MACE-MPA-0 (machine-learned potential) gives CaNbAsO6 (P312) an enthalpy of formation of -2.4 eV per atom. DFT-PBE gives TiN ((001)-plane biaxial strain: -1.5%) a theoretical density of 5.495 g cm⁻³, a ⟨dNN⟩ of 2.092 Å, a distance from titanium to the closest atom in its first coordination shell of 2.092 Å, a longest Ti bond length in the first coordination shell of 2.137 Å and an ε⊥ (normal to the (001) plane) of 0.605 %. In experiments on unstrained TiN (Fm-3m), the density is 5.43 g/cm³ (theoretical (fully dense) value). LAK gives MgGe2TiTe5 (P3m1) (+1.5% shear strain between [1-100] and [0001]) a near-Fermi-level density of states (DOS, window half-width ≈ 0.2 eV) of 0.317 states/eV per atom, a spin polarization ratio near the Fermi energy of 54.32 % and a max. atomic spin moment ms of 0.366 μ_B. PET-OMat-S (machine-learned potential) gives Fe3CoB4 (Pm) an enthalpy of formation of -0.4 eV per atom. rev-vdW-DF2 predicts that BaSnO2 (P4mm) has a directional harmonic mean hole mass ⟨1/mh*⟩⁻¹ of 0.977 mₑ, a GH of 26.98 GPa, a Hill Young's modulus EH of 70.43 GPa, a stiffness matrix element C11 of 100.6 GPa and a stiffness matrix element C12 of 82.43 GPa. DFT (LDA) gives WMo (Cmme) a transverse acoustic velocity vT in polycrystalline form of 3.077 km/s and a θD^el of 412.6 K. DFT-PBE predicts that Ga2AlSb3 (Cm) has a calculated energy band gap of 0.0 eV. PET-OMAD-S (machine-learned potential) gives zinc-blende HgSe ((001)-plane biaxial strain: +3%) a volume of 29 Å³ per atom. Experiment gives unstrained HgSe (F-43m) a volume of 28.15 Å³/atom (diffraction). EAM (force field) predicts that W3Mo5 (C2) ((001)-plane biaxial strain: +1.2%) has a strain-induced change in total energy of 6.897 meV atom⁻¹ and a half-trace of the in-plane stress tensor (compression negative) of 5.762 GPa. PET-OMat-S (machine-learned potential) gives Al5PAs4 (R3m) a volume of 23 Å³ per atom. PET-OMAD-S (machine-learned potential) predicts that Lu2ScIn9 (P-3m1) (remark: without LO-TO splitting) has a highest-frequency Γ mode without LO–TO splitting of 169 cm-1. PBE+D3 gives Cs2AgSbI6 (P4/mmm) (ε = -2.25% along [110], all other strain components zero) a strain-induced change in total energy of 2.621 meV atom⁻¹ and a uniaxial stress σ (positive in tension) of -0.863 GPa. PET-OMat-S (machine-learned potential) predicts that wurtzite CdTe (P6_3mc) (under biaxial strain of +3% in the (0001) plane, other dimensions fixed) (remark: without LO-TO splitting) has a highest-frequency Γ mode without LO–TO splitting of 125 cm-1. When unstrained CdTe (F-43m) is measured, the highest zone-centre phonon is 141 cm⁻¹ (Raman scattering). DFT-PBEsol predicts that LiMg14BiO16 (P4/mmm) ((001)-plane biaxial strain: +1%) has a volume of 10 Å³ per atom. DFT (r2SCAN) gives hexagonal-diamond Ge (P6_3/mmc) (under uniaxial strain of +0.8% in the [11-20] direction) (remark: without LO-TO splitting) a highest-frequency Γ mode without LO–TO splitting of 298 cm-1. In the lab, unstrained Ge (4-layer polytype, P63/mmc) shows a highest zone-centre phonon of 299 cm⁻¹ (powder, Raman). DFT-PBE gives Pr2Mn6Fe11B3 (R-3m) a cell parameter a of 8.848 Å and a unit-cell parameter c of 12.38 Å. DFT-PBEsol gives CdSnO3 (R32) (in the unit cell of ZnSnO3) an electron band mass of 0.21 mₑ. DFT (r2SCAN) predicts that LiCuS (P63/mmc) (+2% biaxial strain in the (0001) plane) has a minimum optical phonon frequency ω_min at the Γ point (imaginary modes negative) of 41.90 cm-1. SevenNet-l3i5 (machine-learned potential) predicts that Hf3W3Si2C4 (P3m1) has an enthalpy of formation of -0.4 eV per atom. DFT (LDA) gives W2MoSi6 (C222) ((010)-plane biaxial strain: -3.6%) a longest Si bond length in the first coordination shell of 2.741 Å and an ε⊥ (normal to the (010) plane) of 2.367 %. DFT (LDA) predicts that HfZrTiSiO8 (P2) ((100)-plane biaxial strain: -2%) has an electron band mass of 0.89 mₑ. PBE+D3(BJ) predicts that Bi3SbSeTe5 (Cm) has a calculated minimum direct energy gap of 0.156 eV. DFT-PBE gives R8 Si (R-3) (at 2.5 GPa) a cell parameter a of 9.372 Å, a unit-cell parameter c of 5.600 Å, a theoretical density of 2.627 g cm⁻³, a ⟨dNN⟩ of 2.360 Å, a distance from silicon to the closest atom in its first coordination shell of 2.360 Å and a longest Si bond length in the first coordination shell of 2.419 Å. Experiment gives Si (diamond cubic, Fd-3m) at ambient pressure a density of 2329 kg/m³, or 2.329 g/cm³ (298 K). DFT-PBE predicts that NaCuO (P4/mmm) has a θD^el of 400.5 K. PBEsol+SOC predicts that YSi2 (P6/mmm) (+2% biaxial strain in the (0001) plane) has a near-Fermi-level density of states (DOS, window half-width ≈ 0.2 eV) of 0.593 states/eV per atom. RPBE gives cubic perovskite MgTiO3 an electron band mass of 0.32 mₑ. DFT-PBE predicts that InAl3P2As2 (Pm) ((001)-plane biaxial strain: +0.8%) has a longest Al bond length in the first coordination shell of 2.495 Å and an ε⊥ (normal to the (001) plane) of -0.410 %. DFT-PBE gives SnSi7 (Pm) ((100)-plane biaxial strain: -0.75%) a volume of 22 Å³ per atom. PBE+U predicts that Sr3B2V3O12 (P-62m) has an enthalpy of formation of -2.9 eV per atom. DFT-PBEsol gives Ru2CoNi (Fm-3m) (at 6 GPa) a spin polarization ratio near the Fermi energy of -44.04 % and a max. atomic spin moment ms of 1.524 μ_B. r2SCAN+rVV10 gives FeRhPtAl (Pmmm) a near-Fermi-level density of states (DOS, window half-width ≈ 0.2 eV) of 0.608 states/eV per atom, a mean Fermi speed of 3.325 10⁵ m/s, a spin polarization ratio near the Fermi energy of -72.76 % and a max. atomic spin moment ms of 3.258 μ_B. DFT (r2SCAN) gives TiVSi2 (Pmm2) (+1.2% biaxial strain in the (010) plane) a volume of 14 Å³ per atom.